r2SCAN predicts that LiNaBF5 (space group C2/c) has a highest Γ-point phonon frequency of the simulation cell of 1082 1/cm. LDA gives InHgBr (space group F-43m) a CBM effective mass of 0.40 m0. r2SCAN gives KHS (space group P21/m) (-1.2% biaxial strain in the (001) plane) an elastic strain energy of 0.914 meV atom⁻¹ and an avg. in-plane stress (+ = tension) of -0.542 GPa. r2SCAN gives Ga5N2Sb3 (space group Imm2) a density of states within about 0.2 eV of the Fermi energy of 0.215 states/eV per atom. rVV10 predicts that PbSn3F4Br4 (space group Cm) has a CBM effective mass of 0.32 m0. r2SCAN predicts that Rh2FeTa (space group P4/mmm) has a density of states within about 0.2 eV of the Fermi energy of 0.449 states/eV per atom, an average vF of 4.659 10⁵ m/s, a spin polarisation near the Fermi level of -68.03 % and a largest single-site spin moment (m_max) of 2.847 Bohr magnetons. LDA gives In3As2N (space group I-4m2) a volume per atom of 22.5 Å³ per atom. r2SCAN predicts that YSc4AlN6 (space group P-3m1) has a ρ of 4.591 g cm⁻³, a nearest-neighbor distance averaged over all atoms of 2.238 Å, a lattice parameter along the a axis of 3.190 Å, a cell length c of 15.59 Å and a mean distance between the aluminum site and the 6 closest atoms of 2.155 Å. rVV10 gives PMCA copper zinc tin sulfide ((001) biaxial strain, ε = -3.6%) a volume per atom of 20.1 Å³ per atom. Measurements on unstrained Cu2ZnSnS4 (I-4) find a volume of 20.02 Å³/atom (293 K, diffraction). PBEsol gives Mo2SnN (space group R3m) a density of states within about 0.2 eV of the Fermi energy of 0.633 states/eV per atom, an average vF of 3.504 10⁵ m/s, a Drude plasma energy ħω_p averaged over directions of 4.333 eV, a Drude ħω_p (ab-plane component) of 4.558 eV, a Drude plasma energy ħω_p along the c axis of 3.842 eV and a ρ0λ averaged over transport directions of 10.82 10⁻¹⁶ Ω m². PBEsol predicts that GaNiHf2 (space group P4/mmm) (remark: doubtful: two programs disagree under PBEsol) has a ρλ figure of merit for c-axis transport of 11.70 10⁻¹⁶ Ω m². r2SCAN gives SnCaBa2Se3S (space group Pm) a softest optical mode frequency at q = 0 (negative if unstable) of 30.91 1/cm. r2SCAN predicts that Ba4SbAs3O14 (space group C2/m) has a hole effective mass (harmonic mean over directions) of 1.533 m0 and a highest Γ-point phonon frequency of the simulation cell of 773.5 1/cm. PBEsol+DMFT predicts that rutile-type ruthenium oxide has a long-time d-shell moment in the paramagnet (maximum over sites) of 0.695 Bohr magnetons, a maximum instantaneous local moment of a d shell of 1.672 Bohr magnetons and a m*/m_band of 1.722. PET-MAD-S 1.6 (machine-learned potential) predicts that Cu2Pd3V (space group P4/mmm) (remark: without LO-TO splitting) has a highest phonon wavenumber at q = 0 (without LO–TO splitting) of 265 1/cm. HSE06 predicts that Hg3SeTe2 (space group I-4m2) has a calculated VBM–CBM gap of 0.00 eV. TASK predicts that AlIn4CuTe8 (space group P-42m) (remark: doubtful) has a hole effective mass (harmonic mean over directions) of 0.500 m0. HSE06 gives Sr5Se4Te (space group Immm) (under uniaxial strain of +1.2% in the [001] direction) a calculated Eg (direct) of 2.920 eV. PBEsol predicts that HgIn2PbBr4 (space group C2/m) has a heat of formation of -0.73 eV atom⁻¹. PET-MAD-S 1.6 (machine-learned potential) gives MoPtAl2 (space group P4/mmm) (-2% biaxial strain in the (001) plane) a softest optical mode frequency at q = 0 (negative if unstable) of 122.2 1/cm. PBEsol predicts that BiSnCu (space group P6_3mc) (P = 1 GPa) has a density of states within about 0.2 eV of the Fermi energy of 0.414 states/eV per atom. PET-OMAD-S (machine-learned potential) gives B2Al4N5As (space group P3m1) a heat of formation of -0.82 eV atom⁻¹. r2SCAN predicts that Pt5PdCo2 (space group I4/mmm) (under uniaxial strain of +2.4% in the [001] direction, other dimensions fixed) has a softest optical mode frequency at q = 0 (negative if unstable) of 59.02 1/cm. HSE06+D3 gives AsOCl (space group P4/nmm) a ρ of 4.379 g cm⁻³, a nearest-neighbor distance averaged over all atoms of 2.324 Å, a lattice parameter along the a axis of 3.489 Å and a mean distance between the arsenic site and the 4 closest atoms of 2.073 Å. PBEsol predicts that AlZnMgCuS4 (space group I-4) has a hole effective mass (harmonic mean over directions) of 0.783 m0, an arithmetic mean of the Voigt and Reuss shear moduli of 28.59 GPa, a Young's modulus (Voigt–Reuss–Hill average) of 76.37 GPa, a highest Γ-point phonon frequency of the simulation cell of 422.8 1/cm, a mixing enthalpy with respect to I-42m CuZn2AlS4 and I-42m CuMg2AlS4 of 1.174 meV atom⁻¹ and a Poisson's ratio (Voigt–Reuss–Hill average) of 0.336. PBEsol+DMFT predicts that GaAl2Zn6V3 (space group C2/m) ((001) biaxial strain, ε = -2.25%) has a long-time d-shell moment in the paramagnet (maximum over sites) of 0.261 Bohr magnetons, a maximum instantaneous local moment of a d shell of 1.933 Bohr magnetons and a m*/m_band of 1.306. r2SCAN gives cadmium orthosilicate (space group Fddd) a volume per atom of 12.5 Å³ per atom. HSE06 gives RhIr (space group R-3m) a density of states within about 0.2 eV of the Fermi energy of 0.823 states/eV per atom and an average vF of 7.899 10⁵ m/s. LDA predicts that CrMo2W (space group P4/mmm) has a volume per atom of 14.1 Å³ per atom. HSE06 gives Al2MnCr3 (space group P4mm) (lattice parameters set to Cr3MnGa2 values) a calculated VBM–CBM gap of 0.00 eV. LAK gives V2WMo (space group Fm-3m) (at 1.5 GPa) a calculated VBM–CBM gap of 0.00 eV. HSE06 predicts that YInGa (space group P3m1) (remark: doubtful: it relaxed to a cell whose proportions differ from the given one's by over 8%) has an elastic Debye temperature θD of 258.1 K.